Ge2Si5C5 [Cm] was studied in RPBE, where its calculated bandgap equals 0.00 eV.
Within PBEsol+SOC, GeSi3 [R-3m] is found to have a calculated bandgap of 0.00 eV.
A 2D form of BiSb3Se3Te3 was studied in HSE06@PBE, where its calculated bandgap equals 1.27 eV.
Within LDA, the magnesium zinc oxide MgZnO2 [P3m1] is found to have a calculated bandgap of 1.67 eV. As measured, MgZnO2 (alloy, P63mc) has a band gap of 4.5 eV (film).
Within HSE06@PBE, GeSi3O8 [C2] (+4.5% (001) biaxial strain) is found to have a calculated bandgap of 6.25 eV.
Within PBE0, CoNa5SO2 [P4/mmm] (-1% (001) biaxial strain) is found to have a calculated bandgap of 3.24 eV.
WTaS2Se2 [Pm] was studied in PBE, where its calculated bandgap equals 0.00 eV.
Within r²SCAN, SnZn2GeO6 [R3] is found to have a calculated bandgap of 2.24 eV.
the gallium aluminum oxide Ga3AlO6 [R3] (-1.5% (0001) biaxial strain) was studied in PBE0@PBE, where its calculated bandgap equals 5.65 eV. In the lab, Al0.5Ga1.5O3 (alloy, monoclinic beta, C2/m) shows a band gap of 5.15 eV (film, XPS energy loss onset).
Within r²SCAN, the titanium niobium nitride TiNbN2 [Fd-3m] is found to have a calculated bandgap of 0.00 eV.
Within LAK, Mo2RuCu [P4mm] is found to have a calculated bandgap of 0.00 eV.
AlAsO4 [I-4] (ε = -3% along [001], all other strain components zero) was studied in PBEsol, where its calculated bandgap equals 4.43 eV.